1. InY₂AlN₄ (space group P3m1), +0.5% biaxial strain in the (0001) plane: CHGNet 0.3.0 (machine-learned potential) V/N 16.1 Å³ per atom
2. 2H delafossite copper aluminum oxide, at 12 GPa: LDA V/N 9.1 Å³ per atom [experiment: CuAlO2 (P63/mmc) at ambient pressure: volume = 9.99 Å³/atom (diffraction)]
3. alpha-quartz silica: PBE+D3(BJ) V/N 12.4 Å³ per atom [experiment: volume = 12.56 Å³/atom (298 K, diffraction)]
4. KCoO2 (space group I-4), +1.5% biaxial strain in the (001) plane: PET-OMat-S (machine-learned potential) V/N 15.7 Å³ per atom [experiment: unstrained KCoO2 (P4/nmm): volume = 14.36 Å³/atom (diffraction)]
5. Mn₃SnO (space group P-4m2): PET-OMat-S (machine-learned potential) (remark: doubtful: it relaxed to a cell whose proportions differ from the given one's by over 8%) V/N 17.4 Å³ per atom
6. δ1-molybdenum mononitride: PBE+D3(BJ) V/N 9.9 Å³ per atom [experiment: MoN (P63mc): volume = 10.01 Å³/atom (diffraction)]
7. Ge₄S₄SeTe₃ (space group R3m): PET-MAD-S 1.6 (machine-learned potential) V/N 24.2 Å³ per atom
8. ordered Ga₀.₅Al₀.₅N (space group Pm), +1.5% biaxial strain in the (100) plane: PET-OMat-S+D3(BJ) (machine-learned potential) V/N 9.1 Å³ per atom
9. ordered In₀.₂₅Al₀.₇₅As (space group Cm), -2% uniaxial strain along [001]: SevenNet-l3i5+D3(BJ) (machine-learned potential) V/N 24.0 Å³ per atom
10. AgF (space group Pm-3m): PBEsol V/N 12.9 Å³ per atom [experiment: AgF (Fm-3m): volume = 14.89 Å³/atom (diffraction)]
11. TiO₂ (titanium dioxide) (space group P6₂22): PBE V/N 20.0 Å³ per atom [experiment: TiO2 (P42/mnm): volume = 10.39 Å³/atom (300 K, diffraction)]
12. LiMn₂N₂F₂ (space group Cm), -0.5% biaxial strain in the (001) plane: PBE (remark: not the ground state) V/N 11.6 Å³ per atom